First-principles data

compound & symmetry & system & experimental value & theory & volume [Å³ per atom] \\
\hline
wurtzite InP & P63mc & - & InP (F-43m): volume 25.03 Å³/atom (diffraction) & LAK & 26.7 \\
Cd1 Pb3 Se6 Sn2 & Cmmm, orthorhombic & - & - & SevenNet-0 (machine-learned potential) & 28.3 \\
CdZnPt2F12 & P-1 & - & - & DFT-PBE & 14.2 \\
arsenic triiodide (AsI3) & R-3, rhombohedral & external pressure of 2 GPa & AsI3 (R-3) at ambient pressure: volume 40.19 Å³/atom (diffraction) & r2SCAN+D3(BJ) & 33.8 \\
neodymium cuprate (Nd2CuO4) & I4/mmm, tetragonal & - & volume 13.53 Å³/atom (diffraction) & DFT-PBEsol & 12.7 \\
CdO & Fm-3m & - & volume 12.94 Å³/atom (diffraction) & DFT-PBEsol & 13.0 \\
Ta2MoC3 & C2/m & -1.5% uniaxial strain along [001] & - & PET-OMat-S (machine-learned potential) & 10.9 \\
Cd2 Mg1 O4 Pb1 & Amm2, orthorhombic & - & - & MACE-MPA-0 (machine-learned potential) & 17.7 \\